[DFT-r2SCAN] BaAg3Au2 [P6/mmm]: reflectivity (450 nm) = 57 %, reflectivity (550 nm) = 64 %, reflectivity (633 nm) = 66 %, reflectivity (650 nm) = 66 %
[r²SCAN+rVV10] C₆H₁₂CuN₆O₁₀ [P1̄]: mean atomic volume = 9 A^3/atom; vs experimental value: volume 9.22 Å³/atom (120 K, diffraction)
[r²SCAN+rVV10 shifted to the HSE06 gap] RbKPdSe₂ [Imm2]: refractive index in the long-wavelength limit = 2.40, ε_∞ = 5.76, index of refraction at 589 nm = 2.72, double refraction at long wavelengths = 0.754, optical birefringence at 589 nm = 1.170, direct absorption onset at α = 1 μm⁻¹ = 2.45 eV
[DFT-r2SCAN] Fe₃RuAl₄ [P4/mmm]: bulk elastic modulus = 151 GPa
[r²SCAN+rVV10] Na₄LiPa₃Se₈ [R3̄m]: mean Bader basin volume V_Bader of Na = 9.5 Å3, mean Bader basin volume V_Bader of Li = 4.2 Å3, mean Bader basin volume V_Bader of Pa = 21.5 Å3, mean Bader basin volume V_Bader of Se = 37.4 Å3
[r²SCAN+rVV10] La₅Ge₂Se₂ [Cmce]: mean Bader basin volume V_Bader of La = 24.9 Å3, mean Bader basin volume V_Bader of Ge = 30.3 Å3, mean Bader basin volume V_Bader of Se = 33.0 Å3
[DFT-r2SCAN] Sr₃Ni₇N₄ [Immm]: mean Bader basin volume V_Bader of Sr = 18.8 Å3, mean Bader basin volume V_Bader of Ni = 16.8 Å3, mean Bader basin volume V_Bader of N = 11.6 Å3
[DFT-r2SCAN] Ca₃Pt₈Au [R3m]: average interband ε₂ between 800 and 2500 nm = 42
[DFT-r2SCAN] Cs₂Pd₃(P₂O₇)₂ [Cmc2₁]: mean Bader basin volume V_Bader of Cs = 38.4 Å3, mean Bader basin volume V_Bader of Pd = 20.1 Å3, mean Bader basin volume V_Bader of P = 2.9 Å3, mean Bader basin volume V_Bader of O = 16.3 Å3
[DFT-r2SCAN] Sc₂Co₄Ga₃ [C2/m]: mean atomic volume = 14 A^3/atom
[r²SCAN+rVV10] BaCuAs [P213]: E above hull = 57 meV/atom, cohesion energy = 4.00 eV per atom, crystallographic density D_x = 6.19 g/cm³
[DFT-HSE06] Co₂Sn₃S₃ [R3̄]: computed minimum direct band gap = 1.23 eV, computed band gap including spin-orbit coupling = 0.99 eV, computed direct gap E_g,dir with spin-orbit coupling included = 1.23 eV
[DFT-r2SCAN] MgMnRu2 [P4/mmm]: mean Bader basin volume V_Bader of Mg = 5.2 Å3, mean Bader basin volume V_Bader of Mn = 9.9 Å3, mean Bader basin volume V_Bader of Ru = 20.7 Å3
[r²SCAN+U] AlW₃O₈ [P1̄]: number of electrons in occupied 3p states per Al atom = 0.6, band center ε_3p − E_VBM of occupied Al states = -5.96 eV, number of electrons in occupied 5d states per W atom = 3.5, band center ε_5d − E_VBM of occupied W states = -4.25 eV, number of electrons in occupied 2p states per O atom = 5.0, band center ε_2p − E_VBM of occupied O states = -4.69 eV
[DFT-r2SCAN] VCo₆Si [P4/mmm]: magnetization = 0.89 T, electron spin polarisation at ε_F = -55 %
[r²SCAN+U] Ba₃Cu₂RuO₉ [C2/m]: Ru quadrupolar coupling magnitude = 67.0 MHz, position of the highest-frequency peak in the ruthenium NQR spectrum = 20.1 MHz